Computed values

According to r2SCAN, ordered Cd₀.₅Hg₀.₅Se in R3m has a lattice parameter along the a axis of 4.364 Å, a c of 21.32 Å, a mass per unit volume of 6.674 g/cm3, a mean NN distance of 2.666 Å, a shortest Se–neighbor distance in the first coordination shell of 2.660 Å and a longest Se–neighbour distance in the first coordination sphere of 2.681 Å. According to PBE, Sr₂Mn₂ZnBi₃ in I4mm has a net spin moment of 0.86 μB per atom. According to r2SCAN, Ba₃GeSe₄ in Pm3̄m has a mean atomic volume of 34.3 Å³ per atom. At the PET-OMat-S (machine-learned potential) level, wurtzite InN in P6₃mc ((101̄0)-plane biaxial strain: -0.75%) shows a mean atomic volume of 15.9 Å³ per atom. As measured, unstrained InN (P63mc) has a volume of 15.39 Å³/atom (diffraction). At the PBE level, HfSiC₂ in P6₃mc shows an electron band mass of 0.34 m_0. At the r2SCAN+rVV10 level, Mg₄Ga₂O₇ in P6₃/mmc shows a directional harmonic mean hole mass ⟨1/mh*⟩⁻¹ of 2.654 m_0. According to r2SCAN, CuIr in P3̄m1 has an average DOS within approximately ±0.2 eV of the Fermi level of 0.763 states/eV per atom. At the LAK level, AlNbO₄ in P4̄m2 (remark: doubtful) shows a directional harmonic mean hole mass ⟨1/mh*⟩⁻¹ of 1.199 m_0. At the PBEsol level, spinel CdSc₂S₄ shows a mean atomic volume of 21.8 Å³ per atom. At the PBE level, Ir₃Al in P3̄m1 shows a mass per unit volume of 17.52 g/cm3, a mean NN distance of 2.636 Å, a lattice parameter along the a axis of 2.779 Å, a c of 8.554 Å and a mean Ir-site bond distance (CN = 12) of 2.739 Å. According to MACE-MPA-0 (machine-learned potential), InGaAlSb₃ in Cm has a θD from elastic constants of 220.8 K. At the PBE level, Sb2GaP2As in Imm2 shows an E_f of 0.18 eV atom⁻¹. According to SevenNet-0 (machine-learned potential), Mg₃ZnSi₂O₈ in R3̄m ((0001)-plane biaxial strain: +0.8%) has a total energy per atom referenced to zero strain of 1.395 meV atom⁻¹ and an average in-plane normal stress (+ tensile, − compressive) of 2.824 GPa. At the r2SCAN+rVV10 level, MgB2H8 in P-3m1 (remark: doubtful: it includes the strain energy of another functional's geometry) shows an E_f of -0.14 eV atom⁻¹. According to r2SCAN, Ge₇C in Amm2 has a lattice parameter along the a axis of 3.834 Å, a lattice parameter b of 7.668 Å, a c of 10.88 Å, a mass per unit volume of 5.404 g/cm3 and a mean NN distance of 2.241 Å. According to PBE+U, KLiMn₃O₆ in C2 (at 4 gigapascals) has an electron band mass of 2.02 m_0. At the PBE level, scheelite-type NaO₄I ((001)-plane biaxial strain: -1.5%) shows an ε(0) of 9.0. In experiments on unstrained NaO4I (scheelite structure, I41/a), the static permittivity is 6.3 (polycrystal, 298 K). At the PBEsol+D3 level, ordered Ga₀.₄Al₀.₆Sb in Cm ((001)-plane biaxial strain: -4.5%) shows an electron band mass of 0.14 m_0. According to PBEsol, Cu2AuAg in Pmm2 (+1% biaxial strain in the (001) plane, other dimensions held) has a total energy per atom referenced to zero strain of 2.687 meV atom⁻¹ and an average in-plane normal stress (+ tensile, − compressive) of 3.186 GPa. At the PBE level, TiVO4 in Pmmm (-1% biaxial strain in the (001) plane) shows a longest Ti–neighbour distance in the first coordination sphere of 2.011 Å and a perpendicular strain ε⊥ along the (001) normal of 0.360 %. According to LDA, CoCu₃Al₃ in R3m ((0001)-plane biaxial strain: -1.2%) has an average DOS within approximately ±0.2 eV of the Fermi level of 0.524 states/eV per atom, a spin polarization P close to the Fermi level of -3.76 % and a largest local spin magnetic moment μ_spin of 0.363 Bohr magnetons. At the PBEsol level, SrCaGa₂H₂F₈ in I4/mmm ((100)-plane biaxial strain: +2%) shows a mean atomic volume of 13.6 Å³ per atom. At the PBEsol level, ZrNb₂N₃ in P3̄m1 (at 8 gigapascals) shows an average DOS within approximately ±0.2 eV of the Fermi level of 0.390 states/eV per atom. At the PBEsol0 level, HfZr2TiO8 in C222 (+1.6% uniaxial strain along [001], other dimensions held) shows a theoretical energy gap of 5.22 eV. At the PBEsol level, TiCo₃ in I4/mmm shows a mean atomic volume of 11.3 Å³ per atom. In the lab, TiCo3 (Pm-3m) shows a volume of 11.38 Å³/atom (diffraction). At the r2SCAN level, VMnAlC in P3m1 (P3m1 order with 33% unlike pairs) shows an average DOS within approximately ±0.4 eV of the Fermi level of 0.426 states/eV per atom, a spin polarization P close to the Fermi level of -19.57 % and a largest local spin magnetic moment μ_spin of 2.589 Bohr magnetons. According to PBEsol, LaAlO₃ in P3m1 has a mean atomic volume of 13.1 Å³ per atom. Measurements on LaAlO3 (Pm-3m) find a volume of 11.11 Å³/atom (diffraction). At the PBE+D3(BJ) level, ZrPtS₄ in P2/m (uniaxially strained by +2% along [010]) shows a theoretical smallest valence-to-conduction band gap at the same k-point of 0.856 eV. At the PBE level, ZrVN2 in Pmmm shows an average DOS within approximately ±0.4 eV of the Fermi level of 0.371 states/eV per atom and a largest local spin magnetic moment μ_spin of 1.761 Bohr magnetons. According to WC, HfZrSi2O8 in I-4m2 (at 10 GPa) has a mean atomic volume of 10.4 Å³ per atom. According to PBEsol, TiHfN2 in P-6m2 has an average DOS within approximately ±0.2 eV of the Fermi level of 0.494 states/eV per atom and a mean Fermi velocity ⟨vF⟩ of 4.995 10⁵ m/s. According to PBE, ZrSiC₂ in P3m1 (38% unlike-species pairs, P3m1 ordering) has an E_f of -0.05 eV atom⁻¹.